DFT results

| compound | symmetry | case | method | remark | result | measured |
|---|---|---|---|---|---|---|
| Fe3Cs5O6 | P212121, No. 19 | - | r2SCAN+U | - | density 4.76 g/cm³; energy above competing phases 1 meV/atom | - |
| Fe4Al5 | I4/mmm | - | r²SCAN | - | shear modulus 42 GPa; Young's modulus 113 GPa | - |
| Y2La3Si5 | C2/c, No. 15 | - | r²SCAN | - | net magnetic moment 0.03 μB per atom | - |
| HgMg2O3 | P-1, No. 2 | - | r2SCAN+rVV10 | - | computed band gap 1.44 eV | - |
| Hf3B | Pmn21 | - | r²SCAN | - | formation energy -0.39 eV per atom | - |
| FeMnMgS3 | P4/nmm, No. 129 | - | r2SCAN+rVV10 | - | formation energy -1.06 eV per atom | - |
| WIn3O6 | P-1, No. 2 | - | HSE06 | - | computed band gap 0.00 eV | - |
| NbV2Se2 | I4/mmm | - | r2SCAN+rVV10 | the magnetic order is undecided | largest atomic moment 0.89 μB; magnetisation 0.00 T; size of the spin polarisation at Fermi level 0.00 % | - |
| MoRuScO6 | Cmm2, No. 35 | non-spin-polarized | r²SCAN | - | volume 11.2 Å³ per atom | - |
| ZnY2As2Se | R3m, No. 160 | - | r2SCAN+rVV10 | - | density 5.47 g/cm³; energy above competing phases 11 meV/atom; cohesive energy 4.68 eV/atom; states at Fermi level 0.03 per eV per atom | - |
| In2HfGeTe6 | P21/m | - | r2SCAN+rVV10 | - | density 6.62 g/cm³; energy above competing phases 38 meV/atom; cohesive energy 3.59 eV/atom; states at Fermi level 0.16 per eV per atom | - |
| Pd2Ir2S5 | P1 | - | r2SCAN+rVV10 | the magnetic order is undecided | net magnetic moment 0.00 μB per atom | - |
| TaCu3Se3S(02-21) | R3m, No. 160 | - | r²SCAN | may be polar | surface energy 0.70 J/m² | - |
| Ta2BiS7 | C2/m, No. 12 | - | r2SCAN+rVV10 | - | formation energy -0.73 eV per atom | - |
| SrCuMn2O5 | P1 | - | r2SCAN+U | the magnetic order is undecided | largest atomic moment 3.61 μB; magnetisation 0.01 T; size of the spin polarisation at Fermi level 13 %; lead of parallel spins over the best other order -18 meV per magnetic atom | - |
| AuSbF2 | C2/m | - | r2SCAN+rVV10 | - | formation energy -1.39 eV per atom | - |
| AlInS2 | P3m1, No. 156 | - | optB86b-vdW | - | volume 25.0 Å³ per atom | - |
| ZrMgLu3N5 | Cm, No. 8 | - | r²SCAN | - | bulk modulus 187 GPa | - |
| AuSrSb | F-43m, No. 216 | start: HSE06 | G0W0 from HSE06 with spin-orbit coupling | - | margin of the class by G0W0 0.76 eV; inversion energy by G0W0 (negative if inverted) -0.91 eV; lasting inversion energy by G0W0 -0.76 eV | - |
| Ti7B10C2 | P-6m2 | - | r²SCAN | - | net magnetic moment 0.00 μB per atom | - |
| PtV2Te3 | R-3m | - | r2SCAN+rVV10 | the magnetic order is undecided | largest atomic moment 2.39 μB; magnetisation 0.00 T; size of the spin polarisation at Fermi level 0.00 %; lead of parallel spins over the best other order -6 meV per magnetic atom | - |
| CuNiLi4N2(10-10) | P-3m1, No. 164 | - | r²SCAN | - | surface energy 0.51 J/m² | - |
| Bi2Ba2OSe4 | P212121, No. 19 | - | r²SCAN | - | density 6.24 g/cm³; energy above competing phases 7 meV/atom; cohesive energy 3.91 eV/atom | - |
| HfLi2TeO6 | R3, No. 146 | - | r2SCAN+rVV10 | - | computed band gap 4.00 eV | band gap 3.98 eV (powder) |
| Cd3BiBr3 | Pm, No. 6 | - | r2SCAN+rVV10 | - | shear modulus 6 GPa; Young's modulus 17 GPa | - |
| AlTaO4 (aluminum tantalate) | I41md, No. 109 | - | HSE06 | - | net magnetic moment 0.00 μB per atom | - |
| AsF5 (arsenic pentafluoride) | P63/mmc, No. 194 | (10-13) surface plane | r2SCAN+rVV10 | - | surface energy 0.14 J/m² | - |
| TcNiSi2 | Pnma | - | r²SCAN | - | formation energy -0.52 eV per atom | - |
| Bi2YSbTe6 | R3m, No. 160 | - | r2SCAN+rVV10 | - | density 6.76 g/cm³; energy above competing phases 17 meV/atom; cohesive energy 3.30 eV/atom | - |
| WMoO5 | I-42d | - | r2SCAN+rVV10 | - | volume 12.8 Å³ per atom | - |
| Ti2GeO5 | P4/nmm | - | r2SCAN+U | - | formation energy -2.64 eV per atom | - |
| AuPtDy(0 0 1) | Cmcm, No. 63 | - | r²SCAN | - | work function 4.24 eV | - |